At the r2SCAN level, Mo_Hf in Hf2AlGe4 (P-4m2) (1/8 substitution) shows an average DOS within approximately ±0.4 eV of the Fermi level of 0.268 states/eV per atom.

According to SCAN+rVV10, BaInP (P4/nmm) has an average DOS within approximately ±0.4 eV of the Fermi level of 0.290 states/eV per atom.

According to PBEsol, W substituting for Al in B2 RuAl (Pm-3m) (1 in 16) has an average DOS within approximately ±0.4 eV of the Fermi level of 0.700 states/eV per atom.

According to SCAN+rVV10, Hf4S3Se4Te (P3m1) has an average DOS within approximately ±0.4 eV of the Fermi level of 0.187 states/eV per atom.

At the PBEsol level, Zn_Ag in SrAgCuSi2 (I-4m2) (1/5 substitution) shows an average DOS within approximately ±0.4 eV of the Fermi level of 0.305 states/eV per atom.

According to LDA, Hf_U (18-fold site) in UCo4B (P6/mmm) (1/6 substitution) (remark: doubtful) has an average DOS within approximately ±0.4 eV of the Fermi level of 1.233 states/eV per atom, a spin polarisation in the vicinity of the Fermi level of -21.02 %, a total spin magnetic moment of the cell of 4.62 μB and a largest local spin magnetic moment μ_spin of 0.749 μB.

According to HSE06, neutral V_O (site 1 of 7) in Ba2Zr6O13 (C2/m) (42 atoms per supercell) has an average DOS within approximately ±0.4 eV of the Fermi level of 0.083 states/eV per atom.

At the r2SCAN level, Se_P in Pa3P4 (I-43d) (1/16 substitution) shows an average DOS within approximately ±0.4 eV of the Fermi level of 1.373 states/eV per atom.

At the LDA level, neutral V_Ge (10-fold site) in ZrNi3Ge2Si2 (Pm) (32 atoms per supercell) shows an average DOS within approximately ±0.4 eV of the Fermi level of 0.429 states/eV per atom.

At the PBEsol level, neutral Se_Sn in a sheet of MnSnSe4 (36 atoms per supercell) shows an average DOS within approximately ±0.4 eV of the Fermi level of 0.318 states/eV per atom, a spin polarisation in the vicinity of the Fermi level of -14.34 %, a total spin magnetic moment of the cell of 16.55 μB and a largest local spin magnetic moment μ_spin of 2.812 μB.

At the PBEsol level, Bi_Ge in niobium digermanide (P3_212) (1/18 substitution) shows an average DOS within approximately ±0.4 eV of the Fermi level of 0.370 states/eV per atom.

At the r²SCAN+SOC level, neutral V_Sc in Y2ScGa2 (P4/mbm) (30 atoms per supercell) shows an average DOS within approximately ±0.4 eV of the Fermi level of 0.854 states/eV per atom.

At the r²SCAN+SOC level, neutral V_Ti in ZrTiFe2 (P4/mmm) (32 atoms per supercell) (remark: doubtful: the average over energy may be far from the value at the Fermi level itself, and can even change the other way) shows an average DOS within approximately ±0.4 eV of the Fermi level of 0.463 states/eV per atom.

At the PBEsol level, W4CoCuAl10 (Pmmm) shows an average DOS within approximately ±0.4 eV of the Fermi level of 0.357 states/eV per atom, a spin polarisation in the vicinity of the Fermi level of -42.27 %, a Hill shear modulus of 103.1 GPa, a VRH-averaged elastic modulus E of 256.2 GPa, a largest local spin magnetic moment μ_spin of 1.452 μB and a Poisson's ratio (Voigt–Reuss–Hill average) of 0.243.

According to LDA, neutral Fe_Ta in Ta4FeP (P4/mcc) (24 atoms per supercell) has an average DOS within approximately ±0.4 eV of the Fermi level of 0.869 states/eV per atom, a spin polarisation in the vicinity of the Fermi level of -2.99 %, a total spin magnetic moment of the cell of 1.081 μB and a largest local spin magnetic moment μ_spin of 1.457 μB.

At the BEEF-vdW level, Hf2AsP (R3m) shows an average DOS within approximately ±0.4 eV of the Fermi level of 0.200 states/eV per atom.

According to PBEsol, a neutral Mn-on-Mo antisite (site 1 of 3) in Nb6Mo5Mn (Immm) (24-atom cell) has an average DOS within approximately ±0.4 eV of the Fermi level of 0.678 states/eV per atom.

According to HSE06, Hf5Ti3Mo6 (Pm) has an average DOS within approximately ±0.4 eV of the Fermi level of 0.889 states/eV per atom.

According to PBEsol, AuCu2NiSn2 (C2/m) has an average DOS within approximately ±0.4 eV of the Fermi level of 0.351 states/eV per atom, a Hill shear modulus of 43.70 GPa, a VRH-averaged elastic modulus E of 117.5 GPa, a Poisson's ratio (Voigt–Reuss–Hill average) of 0.344, an isotropic aggregate VP of 4.142 km s⁻¹ and a vt (polycrystal) of 2.019 km s⁻¹.

According to HSE06, Ba2As (Pnma) has an average DOS within approximately ±0.4 eV of the Fermi level of 0.583 states/eV per atom.

According to PBEsol, Cd_Cu (site 3 of 3) in AgCu3Zn4 (P4/mmm) (1/12 substitution) has an average DOS within approximately ±0.4 eV of the Fermi level of 0.255 states/eV per atom.

At the HSEsol level, Ag substituting for Ir in NbIr (P4/mmm) (1 in 16) shows an average DOS within approximately ±0.4 eV of the Fermi level of 0.573 states/eV per atom.

According to AM05, neutral Nb_Pd in NbPdGe (P-62m) (27 atoms per supercell) has an average DOS within approximately ±0.4 eV of the Fermi level of 0.639 states/eV per atom.

At the HSE06 level, Hf substituting for Ti in TiIr2In (I4/mmm) (12.5% Hf) shows an average DOS within approximately ±0.4 eV of the Fermi level of 0.212 states/eV per atom.

At the v2-sregTM level, Ga_Al (site 1 of 2) in TiCoAl (P6_3/mmc) (1/12 substitution) (remark: doubtful: the average over energy may be far from the value at the Fermi level itself, and can even change the other way) shows an average DOS within approximately ±0.4 eV of the Fermi level of 0.383 states/eV per atom.

According to vdW-DF-C09, TaWS2Se2 (P3m1) has an average DOS within approximately ±0.4 eV of the Fermi level of 0.363 states/eV per atom.

According to PBEsol, Ir2RhGa6 (P-3m1) has an average DOS within approximately ±0.4 eV of the Fermi level of 0.420 states/eV per atom.

At the HSE06 level, neutral V_Ti (site 2 of 3) in Ti7MoC4 (R3m) (24 atoms per supercell) shows an average DOS within approximately ±0.4 eV of the Fermi level of 0.335 states/eV per atom.

According to PBEsol, SrPd4In6 (I-42m) has an average DOS within approximately ±0.4 eV of the Fermi level of 0.444 states/eV per atom.

At the r2SCAN level, lanthanum orthoferrite (Pnma) shows an average DOS within approximately ±0.4 eV of the Fermi level of 0.155 states/eV per atom, a spin polarisation in the vicinity of the Fermi level of -25.76 % and a largest local spin magnetic moment μ_spin of 4.058 μB. When it is measured, the ordered moment is 4.4 μB (for Fe, 110 K, neutron powder diffraction).

At the PBEsol level, Fe_Pt in cubic Laves phase EuPt2 (1/16 substitution) (remark: doubtful) shows an average DOS within approximately ±0.4 eV of the Fermi level of 2.768 states/eV per atom.

At the r2SCAN level, Ag_In in LaZnIn (P6_3mc) (1/8 substitution) shows an average DOS within approximately ±0.4 eV of the Fermi level of 0.451 states/eV per atom.